{"compound": "ordered AlSe0.875S0.125", "space_group": "P3m1", "system": "selenium-site arsenic (As_Se) (site 4 of 7), 1 of 28 replaced", "method": "PBE+D3(BJ)", "total spin magnetic moment of the cell [μB]": 1, "largest single-site spin moment (m_max) [μB]": 0.160}
{"compound": "rock-salt TaC", "space_group": "Fm-3m", "system": "neutral oxygen interstitial (O_i), in the carbon-rich limit, using a cell of 32 atoms", "method": "PBE", "defect formation energy [eV]": 2.30}
{"compound": "Al4NiCo2Pt", "space_group": "P4/mmm", "method": "MACE-MPA-0 (machine-learned potential)", "atomic volume [A^3/atom]": 12.4}
{"compound": "ordered InP0.6As0.4", "space_group": "R3m", "system": "(11-20) surface, thickness t = 8.4 Å", "method": "PBEsol", "theoretical lowest direct band-gap energy E_dir [eV]": 1.093, "experiment": "InP0.6As0.4 (alloy, F-43m): band gap = 0.93 eV (film, 4 K, photoluminescence)"}